DFT results

At the r²SCAN+rVV10 level, C$_{10}$H$_{7}$ClN$_{4}$O$_{7}$ (space group P$\bar{1}$, #2) shows a V/N of 10.5 Å3/atom.

According to r²SCAN, Y$_{6}$PtZn$_{5}$ (space group Cmmm, #65) has a V/N of 22.3 Å3/atom.

According to r²SCAN, Sc2CrRu5B2 (space group P4/mbm) has a V/N of 12.8 Å3/atom.

At the r²SCAN level, NbPdGa (space group P6$_{3}$/mmc, #194) shows a V/N of 15.7 Å3/atom.

According to r²SCAN+U, Ba2CuMo2F14 (space group C2/c) has a V/N of 15.2 Å3/atom.

At the r²SCAN level, Sc$_{2}$Ga$_{2}$Al$_{3}$ (space group C2/m, #12) shows a V/N of 17.8 Å3/atom.

According to r²SCAN, Ag$_{4}$Al$_{5}$ (space group C2/m, #12) has a V/N of 16.5 Å3/atom.

At the r²SCAN level, Pd$_{5}$Sb (space group Cmmm, #65) shows a V/N of 15.7 Å3/atom.

According to r²SCAN+rVV10, KCuPuBr$_{5}$ (space group C2/c, #15) has a V/N of 32.8 Å3/atom.

According to r²SCAN+rVV10, CuAlI2Cl2 (space group C2) has a V/N of 30.6 Å3/atom.

At the r²SCAN level, Ni$_{4}$CuZn (space group Cmmm, #65) shows a V/N of 11.0 Å3/atom.

At the r²SCAN level, MoIr2 (space group Pnma) shows a V/N of 14.5 Å3/atom.

According to r²SCAN, Na2Zn2TeO6 (space group C2/m) has a V/N of 12.0 Å3/atom.

At the r²SCAN level, TmFe6Sn6 (space group P6/mmm) shows a V/N of 17.4 Å3/atom.

At the r²SCAN level, MnCoRuSn (space group F$\bar{4}$3m, #216) shows a V/N of 14.5 Å3/atom.

At the r²SCAN+rVV10 level, TmYH$_{2}$Br$_{4}$ (space group P$\bar{6}$m2, #187) shows a V/N of 21.6 Å3/atom.

At the r²SCAN+rVV10 level, LaGaSb$_{2}$ (space group C222$_{1}$, #20) shows a V/N of 27.5 Å3/atom.

According to r²SCAN+rVV10, K$_{2}$CeUS$_{4}$ (space group P2/m, #10) has a V/N of 27.5 Å3/atom.

At the r²SCAN+U level, RbRaUO$_{4}$ (space group I4mm, #107) shows a V/N of 19.3 Å3/atom.

According to r²SCAN+rVV10, Ba$_{2}$PAt (space group R$\bar{3}$m, #166) has a V/N of 41.1 Å3/atom.

At the r²SCAN+rVV10 level, KAtBr$_{2}$ (space group R$\bar{3}$m, #166) shows a V/N of 46.3 Å3/atom.

At the r²SCAN+rVV10 level, CaSnSb (space group Cmcm, #63) shows a V/N of 27.4 Å3/atom.

According to r²SCAN, AlTa$_{6}$C$_{3}$S$_{6}$ (space group C2/m, #12) has a V/N of 15.2 Å3/atom.

According to r²SCAN+rVV10, Rb$_{2}$Tl$_{2}$PbCl$_{6}$ (space group C2/m, #12) has a V/N of 34.5 Å3/atom.

According to r²SCAN, RhPt$_{12}$Zn$_{3}$ (space group P4/mmm, #123) has a V/N of 14.8 Å3/atom.

At the r²SCAN level, Ba5Mg4Ag (space group P4/mmm) shows a V/N of 40.3 Å3/atom.

As measured, Cs2S2O8 (P21/c) has a volume of 18.15 Å³/atom (diffraction). At the r²SCAN level, Cs$_{2}$S$_{2}$O$_{8}$ (space group P2$_{1}$/c, #14) shows a V/N of 18.4 Å3/atom.

At the r²SCAN level, InAl$_{3}$(BO$_{3}$)$_{4}$ (space group R32, #155) shows a V/N of 8.8 Å3/atom.

According to r²SCAN, V$_{2}$Ru$_{3}$As$_{2}$ (space group R3m, #160) has a V/N of 14.6 Å3/atom.

According to r²SCAN, Y$_{2}$RhSb (space group Amm2, #38) has a V/N of 24.3 Å3/atom.

At the r²SCAN level, AgBiOF$_{2}$ (space group Cmcm, #63) shows a V/N of 15.4 Å3/atom.

At the r²SCAN+rVV10 level, C$_{13}$H$_{12}$O$_{2}$ (space group P$\bar{1}$, #2) shows a V/N of 8.9 Å3/atom.